Simulation summary

When the (001) surface plane of Fe4Ir3Al (space group P21/m) is calculated with RPBE (remark: on (001), next to Fe and Ir), the activation barrier Ea for dissociating gaseous CO on the surface, calculated with the RPBE functional is 1.09 eV, the dissociation barrier of adsorbed CO (RPBE) is 3.01 eV and the DFT-RPBE transition state energy for dissociative chemisorption of CO is 1.09 eV.
When CsCa8Ga9Ta2Si6TeO42 (space group C2) is calculated with PBEsol, the ΔHf is -2.57 eV per atom.
When the (110) surface plane of ZrSn2N4 (space group Imma) is calculated with r²SCAN+rVV10, the ionization potential is 5.21 eV.
We ran r2SCAN on BaZr4NbRu2Bi (space group P4/nmm) and found that its density ρ is 7.79 g/cm^3, its energy relative to competing phases is 103 meV atom⁻¹, its crystal binding energy relative to isolated atoms is 5.61 eV per atom and its DOS(EF) is 0.63 per eV per atom.
When lead(II) oxide (space group Pcca) is calculated with r²SCAN+rVV10, the shear modulus G is 16 GPa and the tensile modulus is 42 GPa.
We ran HSE06 on Ag2CdO4 (space group I41/amd) and found that its theoretical band-gap energy is 1.98 eV.
We ran r2SCAN on Ti2Se3S (space group R-3m) and found that its average volume per atom is 21.9 Å³ per atom.
When Sc13S16 (space group R-3m) is calculated with r2SCAN, the area-averaged γ of the equilibrium crystal shape (ECS) is 0.70 J/m2, the dominant facet family's share of the equilibrium crystal shape (ECS) area is 43 %, the flatness of the equilibrium crystal shape is 1.59, the elongation of the crystal's equilibrium form is 1, the sphericity of the Wulff shape is 0.85 and the 5 nm particle formation energy is -2.008 eV per atom.
When Fr2Si4O9 (space group P63/m) is calculated with HSEsol, the theoretical direct band gap is 6.88 eV, the density ρ is 5.85 g/cm^3 and the energy relative to competing phases is 26 meV atom⁻¹.
When zinc titanium nitride (space group Cc) is calculated with HSE06, the theoretical direct band gap is 3.20 eV.
We ran r²SCAN, against HSE06's band edges on K at an interstitial site (K_i) in Al5Rh3O12 (space group R3) and found that its donor energy level below the bottom of the conduction band is 1.08 eV, its acceptor level position above Ev is 2.74 eV and its energy separation between the deepest defect level and the nearest band edge is 1.08 eV.
When Ir9Zn5GaSi3 (space group P-6m2) is calculated with r2SCAN, the ΔHf is -0.25 eV per atom.
We ran r2SCAN on Cu3AuGaAl3O8 (space group R-3m) and found that its theoretical band-gap energy is 1.79 eV.
We ran r²SCAN+rVV10 on Na2Zn7Sn2As8 (space group P42/nmc) and found that its magnetic moment is 0.00 μB per atom.
We ran r2SCAN on the (101) surface plane of Mg2RhCuSb2 (space group P-4m2) and found that its surface energy per unit area is 1.00 J/m2.
When zirconium tungsten molybdate (space group P21) is calculated with HSE06, the theoretical direct band gap is 2.75 eV.
When Y5Sc2Pt2 (space group C2/c) is calculated with a learned potential, on a structure that the potential relaxed and DFT didn't, the volume after relaxation with a machine-learning interatomic potential instead of DFT is 26.27 Å³ per atom, the MLIP formation energy (MLIP-relaxed structure, no DFT relaxation) is -0.601 eV per atom and the energy relative to competing phases from a machine-learning potential, on a geometry optimized with the potential but not with DFT is 66 meV atom⁻¹.
We ran r2SCAN on potassium dimolybdate (space group P-1) and found that its magnetic moment is 0.00 μB per atom.
We ran HSE06+D3 on keutschite (AgCu2AsS4) and found that its theoretical band-gap energy is 1.57 eV.
We ran HSE06 on BSe (space group P63/mmc) and found that its theoretical direct band gap is 3.95 eV, its theoretical Eg (with SOC) is 3.22 eV, its density ρ is 4.03 g/cm^3 and its energy relative to competing phases is 35 meV atom⁻¹.
We ran r²SCAN+rVV10 on YTiSb (space group P4/nmm) and found that its maximum local magnetic moment is 0.89 μ_B, its saturation magnetisation μ_0M_s is 0.00 T, its abs((N_↑ − N_↓)/(N_↑ + N_↓)) at EF is 0.00 % and its magnetic energy difference ΔE = E_other − EFM (lowest-energy other order) is -8 meV per magnetic atom.
When Y2Be2SiO7 (space group P21) is calculated with an estimate of Ce³⁺'s light (r²SCAN+U ΔSCF and a learned potential's force constants), the estimated Stokes shift for trivalent cerium is 0.23 eV and the estimated spectral width of each of the two luminescence bands of trivalent cerium at 300 K is 207 meV.
We ran r2SCAN on SrRuO3 (space group Pnma) and found that its magnetic energy difference ΔE = E_other − EFM (lowest-energy other order) is -21 meV per magnetic atom.
We ran r²SCAN+rVV10 on GaTaW8Se3S15 (space group P-3m1) and found that its magnetic moment is 0.00 μB per atom.
When the (001) surface of CrWO6 (space group P-1) (no spin) is calculated with r²SCAN+U+rVV10, the surface energy per unit area is 0.33 J/m2.
We ran r2SCAN on FeRh2Zn (space group P4/mmm) and found that its shear modulus G is 96 GPa and its tensile modulus is 250 GPa.
When Cu2(HCO3)(NO3)3 (space group P21) is calculated with r²SCAN+U+rVV10, the theoretical direct band gap is 2.24 eV.
We ran evGW0 on Be2GeSiN4 (space group Pmn21) and found that its theoretical band-gap energy is 6.65 eV.
We ran r2SCAN on NdPtSb (space group F-43m) (remark: 4f moments left out) and found that its magnetic moment is 0.00 μB per atom.
We ran r²SCAN+U on Zn4Fe2O7 (space group C2/m) and found that its average volume per atom is 16.3 Å³ per atom.
When the (11-1) surface plane of AgCu2VO4 (space group C2/c) is calculated with r2SCAN, the ionization potential is 5.25 eV.
When Sr23CuW7ReO48 (space group P-1) is calculated with r²SCANh, the average volume per atom is 14.5 Å³ per atom.